Computed values

DFT-PBE gives MgZn3O4 [I-42m] (remark: without LO-TO splitting) a highest-frequency Γ mode without LO–TO splitting of 515 1/cm. DFT-PBEsol gives an ultrathin sheet of TiSn3S8 a hole conductivity effective mass (directional harmonic mean) of 0.299 m_e. DFT-PBEsol gives a sheet of MnTe a density of states N(E) averaged over approximately EF ± 0.2 eV of 0.671 states/eV per atom, a spin polarisation near the Fermi level of 57.23 %, a mean 2D Young's modulus of 30.53 N/m and a max. atomic spin moment ms of 1.561 μ_B. HSE06@PBE predicts that monoclinic HfO2 has a computed band-gap energy of 5.94 eV. As measured, it has a band gap of 5.8 eV (monoclinic). EAM (force field) predicts that B2 NiAl [Pm-3m] (at 4 gigapascals) has a cell volume per atom of 11.1 Å3/atom. In experiments on NiAl (Pm-3m) at ambient pressure, the volume is 11.96 Å³/atom (diffraction). DFT-PBEsol gives YRu3Si2 [P6/mmm] (-0.5% (11-20) biaxial strain) a density of states N(E) averaged over approximately EF ± 0.2 eV of 0.901 states/eV per atom, an E_strain of 0.802 meV atom⁻¹ and a mean biaxial stress (tension positive) of -1.686 GPa. MACE-MPA-0 (machine-learned potential) gives Sc2TiSiO7 [Cm] (+0.5% axial strain in the [100] direction) an E_strain of 0.197 meV atom⁻¹ and an axial stress under uniaxial loading (tensile positive) of 0.998 GPa. SevenNet-l3i5 (machine-learned potential) gives Sn3N4 [I-43d] a bulk modulus of 92 GPa. In the lab, Sn3N4 (γ, spinel, Fd-3m) shows a bulk modulus of 149 GPa (equation of state). DFT-PBE gives MgZn4S5 [R3m] (+1.5% (0001) biaxial strain) an electron effective mass of 0.18 m_e. DFT-PBEsol predicts that MgScGaSnN4 [Pm] has a computed minimum vertical band gap of 1.226 eV. DFT-PBE gives ZnHfO3 [R3c] a C13 of 106.2 GPa, a C33 of 243.0 GPa, a C44 of 80.32 GPa, a Poisson's ratio (Hill) of 0.290, a speed of sound (longitudinal, polycrystalline) of 5.787 km s⁻¹ and an isotropic aggregate VS of 3.145 km s⁻¹. DFT (LDA) predicts that HgBr [P6_3mc] has a heat of formation of -0.28 eV per atom. When Hg2Br2 (I4/mmm) is measured, the formation enthalpy is -210 kJ/mol (298 K). PBE+U predicts that Gd3Ag4Pb4 [C2/m] has a max. atomic spin moment ms of 6.950 μ_B. hybrid DFT (HSE06) predicts that Cs2LiInCl4 [P4mm] (on the lattice of Cs2LiAgCl4) has a computed band-gap energy of 3.14 eV. HSEsol gives CrHf4NbN6 [P-3m1] a max. atomic spin moment ms of 2.383 μ_B. mBJ gives Li2TaNbO6 [R-3] (+2% (0001) biaxial strain) a computed minimum vertical band gap of 3.741 eV. DFT (r2SCAN) predicts that BAl2N3 [P6_3mc] has a cell volume per atom of 9.0 Å3/atom. rev-vdW-DF2 gives WVSe3Te [P3m1] (fixed WMoSe3Te cell) a density of states N(E) averaged over approximately EF ± 0.4 eV of 0.358 states/eV per atom, a spin polarisation near the Fermi level of -22.47 % and a max. atomic spin moment ms of 0.883 μ_B. PET-OMat-S (machine-learned potential) predicts that double perovskite Ca2TiSiO6 (biaxially strained by +4.5% in the (001) plane, cell otherwise fixed) has an E_strain of 52.45 meV atom⁻¹ and a mean biaxial stress (tension positive) of 15.85 GPa. vdW-DF2 predicts that Li2FeO3 [Cmc2_1] has an electron effective mass of 4.29 m_e. RPBE+D3 gives Ga4TeSe2S [P3m1] a computed band-gap energy of 0.68 eV. DFT-PBE gives TlBiS2 [R-3m] (at 4 gigapascals) a cell volume per atom of 25.6 Å3/atom. In experiments on TlBiS2 (R-3m) at ambient pressure, the volume is 26.59 Å³/atom (295 K, diffraction). DFT-PBE predicts that alumotantite (AlTaO4) has a cell parameter a of 4.511 Å, a unit-cell parameter b of 11.39 Å, a unit-cell edge length c of 4.805 Å, a crystallographic density Dx of 7.313 g/cm^3, a mean distance to the closest neighbouring atom of 1.905 Å and a shortest Al–X distance (X in the first shell) of 1.894 Å. Experimentally, AlTaO4 (Pbcn) has a = 4.473, b = 11.308, c = 4.775 Å (diffraction, on the paper's own axes) and a density of 7.47 g/cm³ (alumotantite). DFT-PBE predicts that GdAuIn [P-62m] (shear strain of +1.5% between the [11-20] and [0001] directions) (remark: doubtful) has a density of states N(E) averaged over approximately EF ± 0.2 eV of 0.507 states/eV per atom and a spin polarisation near the Fermi level of -25.04 %. CHGNet 0.3.0+D3(BJ) (machine-learned potential) predicts that WSSe [P-3m1] (+1.5% axial strain in the [11-20] direction) has a cell volume per atom of 18.8 Å3/atom. DFT-PBE gives an ultrathin sheet of Bi3SbTe6 an electron affinity (EA) of 4.50 eV. PET-OMat-S (machine-learned potential) predicts that Ba2AlAsSe6 [P4/mmm] (remark: without LO-TO splitting) has a highest-frequency Γ mode without LO–TO splitting of 233 1/cm. DFT-PBE predicts that GaIn3O6 [Cm] has a cell volume per atom of 13.3 Å3/atom. DFT-PBE predicts that HfTi2VO8 [Cmmm] (biaxially strained by +1.6% in the (010) plane, cell otherwise fixed) has a max. atomic spin moment ms of 0.858 μ_B. PET-OMat-S (machine-learned potential) gives W2SSe3 [P3m1] (remark: doubtful: it includes the strain energy of another functional's geometry) an energy per atom referenced to the P-3m1-ordered phase with 20% unlike pairs of 0.172 meV atom⁻¹. BLYP predicts that Cr2PCl [P-4m2] has a frequency of the lowest Γ-point optical mode (negative values denote imaginary frequencies) of 65.17 1/cm. PET-OMat-S (machine-learned potential) gives Zn2As3I [C2/c] (+0.75% axial strain in the [010] direction) a cell volume per atom of 24.5 Å3/atom.